{"formula": "InGa3O6", "sg": "Cm", "case": "neutral O vacancy", "xc": "HSE06", "change of the net moment by a vacancy [μB]": 0.00}
{"formula": "Mg4Sb2Te", "sg": "I-42d", "case": "(001) surface", "xc": "r²SCAN+rVV10", "surface energy [J/m²]": 0.55}
{"formula": "rhombohedral Al4C3", "xc": "a search for surface states (r²SCAN)", "theoretical reach of empty surface states into the gap [eV]": 0.08, "theoretical reach of filled surface states into the gap [eV]": 0.01, "theoretical part of the gap that surface states fill [eV]": 0.09}
{"formula": "monoclinic La2IrGe2", "sg": "#12", "xc": "r2SCAN", "density [g/cm³]": 8.40, "energy above competing phases [meV/atom]": 0, "cohesive energy [eV/atom]": 5.50, "states at Fermi level [per eV per atom]": 0.65}
{"formula": "Heusler LiPd2Ge", "sg": "#225", "case": "(221) surface", "xc": "r2SCAN", "work function [eV]": 3.82}
{"formula": "hexagonal Hf3Se2", "sg": "#194", "xc": "r2SCAN", "volume [Å³ per atom]": 20.2}
{"formula": "YZr4Ru5", "sg": "R-3m", "xc": "r2SCAN", "volume [Å³ per atom]": 17.8}
{"formula": "triclinic Ni16ZrSi15O48", "sg": "#1", "xc": "r²SCAN+U", "bulk modulus [GPa]": 115}
{"formula": "tetragonal HfZr15O32", "sg": "#121", "case": "(111) surface", "xc": "r2SCAN", "surface energy [J/m²]": 1.29}
{"formula": "monoclinic Sr2Hf3O8", "sg": "#12", "case": "antimony interstitial", "xc": "r²SCAN, against HSE06's band edges", "defect's donor level, below the conduction-band bottom [eV]": 2.30, "defect's acceptor level, above the valence-band top [eV]": 3.90, "defect's deepest level, from the nearer band edge [eV]": 2.97}
{"formula": "Li2TaNbO6", "sg": "R3", "case": "Tc on Ta's site", "xc": "the study of a defect (r²SCAN, against HSE06's band edges)", "defect's formation energy in mid-gap, under the growth that favours it [eV]": 0.42}
{"formula": "rhombohedral LaScO3", "sg": "#167", "xc": "r²SCAN+rVV10", "energy of formation [eV per atom]": -3.88}
{"formula": "tetradymite (Bi2Te2S)", "xc": "HSE06", "theoretical least direct gap [eV]": 0.63, "measured": "band gap = 0.22 eV (polycrystal, from the Seebeck coefficient against temperature)"}
{"formula": "ReB2-type WB2", "sg": "P63/mmc", "case": "no spin", "xc": "r2SCAN", "volume [Å³ per atom]": 9.5, "measured": "WB2 (P6/mmm): volume = 8.03 Å³/atom (diffraction)"}
{"formula": "Y6Ir2O", "sg": "C2/m", "case": "(100) surface, slab: large", "xc": "r2SCAN", "adsorption energy of H by r2SCAN [eV]": -1.113, "adsorption energy of CO by r2SCAN [eV]": -2.59, "adsorption energy of H less that of CO by r2SCAN [eV]": 1.47}
{"formula": "cubic La3AuCl3", "sg": "#214", "xc": "r²SCAN+rVV10", "density [g/cm³]": 5.57, "cohesive energy [eV/atom]": 4.77, "states at Fermi level [per eV per atom]": 0.85}
{"formula": "monoclinic CuZn2GaS4", "sg": "#8", "case": "(11-1) surface", "xc": "r2SCAN", "surface energy [J/m²]": 0.48}
{"formula": "triclinic Na5P3O10·6H2O", "sg": "#2", "xc": "r2SCAN", "theoretical band gap [eV]": 5.18}
{"formula": "hexagonal Sc2SiTe", "sg": "#194", "xc": "r2SCAN", "shear modulus [GPa]": 45, "Young's modulus [GPa]": 113}
{"formula": "tetragonal MgCdSe2", "sg": "#115", "case": "(001) surface", "xc": "r²SCAN+rVV10", "surface energy [J/m²]": 0.63}
{"formula": "monoclinic Li4Ca2MgSi2N6", "sg": "#12", "xc": "r²SCAN+rVV10", "net moment [μB per atom]": 0.00}
{"formula": "monoclinic AgMoO2(PO4)", "sg": "#14", "xc": "HSE06", "theoretical band gap [eV]": 3.36}
{"formula": "tetragonal Ti2FeRu4RhB2", "sg": "#127", "xc": "r2SCAN", "density [g/cm³]": 9.12, "energy above competing phases [meV/atom]": 19, "cohesive energy [eV/atom]": 6.27, "states at Fermi level [per eV per atom]": 0.39}
{"formula": "Hf3TaFe8", "sg": "P3m1", "xc": "r2SCAN", "energy of formation [eV per atom]": -0.20}